* NaFeS3 (R-3), +1% biaxial strain in the (0001) plane: PET-MAD-S 1.6 (machine-learned potential) (remark: doubtful: it relaxed to a cell whose proportions differ from the given one's by over 8%; without LO-TO splitting) highest-frequency Γ mode without LO–TO splitting 393 cm^-1
* MnMo2Ta (Immm, orthorhombic): MACE-MPA-0 (machine-learned potential) (remark: without LO-TO splitting) highest-frequency Γ mode without LO–TO splitting 250 cm^-1
* N3Ti2Y (I4/mmm, tetragonal), at 1.5 GPa: SevenNet-0 (machine-learned potential) (remark: without LO-TO splitting) highest-frequency Γ mode without LO–TO splitting 532 cm^-1
* SrAg5In (I-4m2): SevenNet-l3i5 (machine-learned potential) (remark: without LO-TO splitting) highest-frequency Γ mode without LO–TO splitting 165 cm^-1
* CdLaZnIn2 (I4mm): HSE06 (remark: without LO-TO splitting) highest-frequency Γ mode without LO–TO splitting 212 cm^-1
* AlN6W5 (P3m1, trigonal): PBEsol (remark: without LO-TO splitting) highest-frequency Γ mode without LO–TO splitting 801 cm^-1
* In2AlN3 (P-3m1), +1.6% biaxial strain in the (0001) plane: PBEsol (remark: without LO-TO splitting) highest-frequency Γ mode without LO–TO splitting 584 cm^-1
* ordered In0.6Al0.4As0.2Sb0.8 (R3m, rhombohedral), -2% biaxial strain in the (10-10) plane: SevenNet-0 (machine-learned potential) (remark: without LO-TO splitting) highest-frequency Γ mode without LO–TO splitting 304 cm^-1
* AgAlCdS3 (Cm, monoclinic): r2SCAN (remark: without LO-TO splitting) highest-frequency Γ mode without LO–TO splitting 476 cm^-1
* AsCuNa5Sb (R3m, rhombohedral): r2SCAN (remark: without LO-TO splitting) highest-frequency Γ mode without LO–TO splitting 283 cm^-1
* Mg5Ti3 (Pmmm, orthorhombic): r2SCAN (remark: without LO-TO splitting) highest-frequency Γ mode without LO–TO splitting 303 cm^-1
* In3LaPd (I4mm, tetragonal): MACE-MPA-0 (machine-learned potential) (remark: without LO-TO splitting) highest-frequency Γ mode without LO–TO splitting 186 cm^-1
* GeLaMn (P4/nmm, tetragonal): PBEsol (remark: without LO-TO splitting) highest-frequency Γ mode without LO–TO splitting 252 cm^-1
* BaMg2H6 (P4/mmm): r2SCAN (remark: without LO-TO splitting) highest-frequency Γ mode without LO–TO splitting 1794 cm^-1
* GaV (Cmcm, orthorhombic), +0.75% biaxial strain in the (001) plane: r2SCAN (remark: without LO-TO splitting) highest-frequency Γ mode without LO–TO splitting 313 cm^-1
* K3Sc2AlSb3H3 (R3), on the lattice of Rb3Sc2AlSb3H3: r2SCAN (remark: without LO-TO splitting) highest-frequency Γ mode without LO–TO splitting 1574 cm^-1
* alpha-O4SnW, +1.5% biaxial strain in the (001) plane: PET-OMat-S (machine-learned potential) (remark: without LO-TO splitting) highest-frequency Γ mode without LO–TO splitting 891 cm^-1 [experimental value: unstrained O4SnW (Pnna): highest zone-centre phonon 778 cm⁻¹ (powder, micro-Raman spectroscopy)]
* GaMgZn (P63/mmc, hexagonal): HSEsol (remark: without LO-TO splitting) highest-frequency Γ mode without LO–TO splitting 262 cm^-1
* Te6TiZr2 (R-3, rhombohedral): r2SCAN+rVV10 (remark: without LO-TO splitting) highest-frequency Γ mode without LO–TO splitting 233 cm^-1
* Ag4SbSn (P4/mmm, tetragonal), +1.5% biaxial strain in the (110) plane: HSE06 (remark: doubtful: the k-mesh, or the interpolation on it, may be too coarse; without LO-TO splitting) highest-frequency Γ mode without LO–TO splitting 138 cm^-1
* FeAs2 (Pnnm): r2SCAN (remark: without LO-TO splitting) highest-frequency Γ mode without LO–TO splitting 338 cm^-1
* orthorhombic Cu3Ge, -0.75% biaxial strain in the (001) plane: PET-OMat-S (machine-learned potential) (remark: without LO-TO splitting) highest-frequency Γ mode without LO–TO splitting 243 cm^-1
* Nb3Rh (Fm-3m, cubic): MACE-MPA-0 (machine-learned potential) (remark: without LO-TO splitting) highest-frequency Γ mode without LO–TO splitting 211 cm^-1
* D03 GaMn3: PBEsol (remark: without LO-TO splitting) highest-frequency Γ mode without LO–TO splitting 270 cm^-1